With GGA-PBEsol, we obtain for Mo3 S4 Te4 W1 (space group P3m1, No. 156) a computed E_LUMO − E_HOMO of 0.000 eV.

Calculations on In1 P1 (space group Cmc2_1, No. 36) with PET-OMat-S (machine-learned potential) yield an atomic volume of 26 Å^3/atom. Experimentally, In1 P1 (F-43m) has a volume of 25.41 Å³/atom (diffraction).

Calculations on Cd substituting for In in In2PAs (space group P-4m2) (6.25% Cd) with GGA-PBEsol yield a lattice parameter a of 4.224 Å, a c of 5.985 Å, a mean distance between the dopant and its 4 nearest neighbours of 2.575 Å and an atomic volume change ΔΩ/Ω0 of -0.304 %.

With GGA-PBE, we obtain for a neutral O vacancy (site 4 of 4) in Mg5 O6 Zn1 (space group P-6m2, No. 187) (36-atom supercell, referenced to the pure elements) a formation energy E_f of 4.4 eV.

Calculations on the L12 TiPt3 (111) surface (film 11.3 angstroms in thickness) with r²SCAN yield a work function φ of 5.3 eV. When it is measured, the work function is 5.02 eV (single crystal, (111) face, ultraviolet photoelectron spectroscopy).

Calculations on Ge1 Si7 (space group P-43m, No. 215) with AM05 yield an atomic volume of 21 Å^3/atom.

With HSE03, we obtain for neutral Mg on the Be site in Be1 Mg2 S2 Se1 (space group P3m1, No. 156) (supercell of 24 atoms) a computed max. energy gap near EF of 3.363 eV and a computed E_LUMO − E_HOMO of 3.363 eV.

With MACE-MPA-0 (machine-learned potential), we obtain for the Pd1 Si2 Ti1 (100) surface (space group Pmn2_1, No. 31) (film 3.9 angstroms in thickness) a surface energy of 1.2 J m-2.

Calculations on C4 Ca1 Cd3 O12 (space group P-1, No. 2) with r²SCAN (remark: doubtful) yield a reciprocal of the direction-averaged inverse hole effective mass of 2.810 m₀.

With GFN1-xTB (tight binding), we obtain for B3 N1 P2 (space group Cmc2_1, No. 36) a CBM effective mass of 0.61 m₀.

With GGA-PBEsol, we obtain for Ge1 O4 Sn1 (space group Pmn2_1, No. 31) a computed max. energy gap near EF of 0.973 eV and a computed E_LUMO − E_HOMO of 0.973 eV.

Calculations on Nb2 O10 Ta1 V1 (space group P1, No. 1) with GGA-PBE yield a density of 4.962 g/cm^3, an average distance from each atom to its closest neighbor of 1.815 Å, a lattice parameter a of 5.514 Å, a lattice parameter b of 5.515 Å, a c of 6.640 Å and a mean nearest-neighbour (NN) distance of tantalum for a coordination number of 6 of 2.045 Å.

Calculations on a 2D slab of Bi3 Sb1 Se6 with PBE+D3(BJ) (remark: doubtful) yield an E_vac − E_CBM of 4.9 eV.

With PBE+D3, we obtain for a Zn atom occupying a B lattice site in B1 F4 Rb1 (space group Cmcm, No. 63) (1/6 substitution) a computed max. energy gap near EF of 5.939 eV and a computed E_LUMO − E_HOMO of 0.827 eV.

With GGA-PBEsol, we obtain for Cu substituting for Mn in cubic perovskite KMnF3 (space group Pm-3m) (1 in 8) a net magnetic moment of the simulation cell (spin only) of 4 μ_B and a maximum spin magnetic moment on a single atom of 4.366 μ_B.

With revTPSS, we obtain for the (010) surface of orthorhombic CsPbBr3 (space group Pnma) (6.8 Å film) (remark: doubtful: it includes the strain energy of another functional's geometry) a surface energy of 0.1 J m-2.